First-principles data

- tetragonal Na2CdGeS4 (space group I-42m): DFT (r2SCAN) effective mass of electrons 0.27 m0
- trigonal W2TaS2Se2Te2 (space group P3m1): HSE06+D3(BJ) (remark: doubtful: it includes the strain energy of another functional's geometry) ΔE_f -0.56 eV per atom
- monoclinic Cd5MgTe5S (space group Cm), in the unit cell of Ca5MgTe5S: hybrid DFT (HSE06) calculated VBM–CBM gap 0.94 eV
- monoclinic TiAu2Ag6 (space group C2/m): MACE-MPA-0 (machine-learned potential) (remark: without LO-TO splitting) highest optical phonon frequency at Γ 171 1/cm
- orthorhombic ScAl4N5 (space group Immm): DFT (r2SCAN) calculated VBM–CBM gap 2.20 eV [experimental value: Al0.8Sc0.2N (alloy, P63mc): band gap 5.0 eV (film, absorption edge from spectroscopic ellipsometry)]
- Pb3TaTi2O9 (space group P-3m1), on the lattice of Ba3TaTi2O9: DFT (r2SCAN) average nearest-neighbor distance 2.160 Å, average Pb-site bond length (12 nearest neighbors) 2.859 Å
- orthorhombic MnFePtNi (space group Pmmm), pressurized to 3 GPa: DFT-LDA density of states within about 0.4 eV of the Fermi energy 1.094 states/eV per atom, highest spin moment of any atom 2.832 μB
- tetragonal SrMg2InGe (space group I4mm), pressurized to 4.5 GPa: PET-OMat-S (machine-learned potential) volume per atom 23.7 Å³ per atom
- rhombohedral Hf2V3Cu (space group R-3m): PBEsol+DMFT calculated VBM–CBM gap 0.00 eV
- ZrTaS2Te2 (space group P3m1), -3.6% uniaxial strain along [1-100]: r²SCAN+D3(BJ) a-axis lattice constant 3.573 Å, lattice parameter c 12.87 Å, density ρ 6.757 g/cc, average nearest-neighbor distance 2.607 Å, minimum first-shell distance around S 2.475 Å, maximum distance from S to its first-shell neighbors 2.526 Å
- 4H-silver (space group P63/mmc), uniaxial [0001] strain of -1%: DFT (r2SCAN) volume per atom 17.2 Å³ per atom [experimental value: unstrained Ag (P63/mmc): volume 18.04 Å³/atom (diffraction)]
- monoclinic NbWMoSe6 (space group Cm), (010)-plane biaxial strain: -2%: r²SCAN+D3(BJ) a-axis lattice constant 12.64 Å, lattice constant b 3.388 Å, lattice parameter c 9.865 Å, density ρ 7.751 g/cc, average nearest-neighbor distance 2.524 Å, minimum first-shell distance around Mo 2.526 Å